{"formula": "TaMoSi2", "sg": "#166", "xc": "PBE", "calculated band gap [eV]": 0.0}
{"formula": "Pt6GeSi2", "sg": "#189", "case": "-2% uniaxial strain along [11-20]", "xc": "BLYP", "calculated band gap [eV]": 0.0}
{"formula": "rock-salt InN", "case": "on the lattice of ZrN", "xc": "PBEsol", "calculated band gap [eV]": 0.5, "observed": "unstrained InN (P63mc): band gap 0.7 eV (approximate)"}
{"formula": "MnSe", "sg": "#119", "case": "-2% biaxial strain in the (110) plane", "xc": "PBE", "calculated band gap [eV]": 1.2, "observed": "unstrained MnSe (NaCl type, Fm-3m): band gap 2.5 eV"}
{"formula": "ordered Ge1.5Si1.5N4", "sg": "#146", "case": "-0.8% biaxial strain in the (0001) plane", "xc": "optB88-vdW", "calculated band gap [eV]": 3.3}
{"formula": "V2W2CN3", "sg": "#25", "case": "+2% biaxial strain in the (001) plane", "xc": "WC", "calculated band gap [eV]": 0.0}
{"formula": "Pt3CdO6", "sg": "Cmmm", "xc": "HSE06@PBE", "calculated band gap [eV]": 1.1}
{"formula": "InSbSTe2", "case": "two-dimensional crystal", "xc": "PBE", "calculated band gap [eV]": 0.5}
{"formula": "ordered W0.5Mo0.5S0.75Te1.25", "sg": "#6", "xc": "GW (G0W0 from PBE)", "calculated band gap [eV]": 1.1}
{"formula": "AlBCS", "sg": "#156", "xc": "rev-vdW-DF2", "calculated band gap [eV]": 0.0}
{"formula": "Al2BN3", "sg": "#156", "case": "at 4 GPa", "xc": "mBJ", "calculated band gap [eV]": 5.7}
{"formula": "MgGeO2", "sg": "#12", "xc": "HSE06@PBE", "calculated band gap [eV]": 3.4}
{"formula": "Si8CGe7", "sg": "#5", "case": "-0.75% biaxial strain in the (001) plane", "xc": "HSE06@PBE", "calculated band gap [eV]": 0.9}
{"formula": "ordered TiSi0.75Ge0.25", "sg": "#10", "case": "+1.2% biaxial strain in the (001) plane", "xc": "revPBE", "calculated band gap [eV]": 0.0}
{"formula": "Cd3Be3SSe5", "sg": "#156", "case": "-4.5% biaxial strain in the (0001) plane, other dimensions held", "xc": "HSE06@PBE", "calculated band gap [eV]": 1.5}
{"formula": "MgGeN2", "sg": "#156", "case": "+3% biaxial strain in the (0001) plane", "xc": "PBEsol", "calculated band gap [eV]": 0.0, "observed": "MgGeN2 (Pna21): band gap 4.28 eV (film, optical transmittance)"}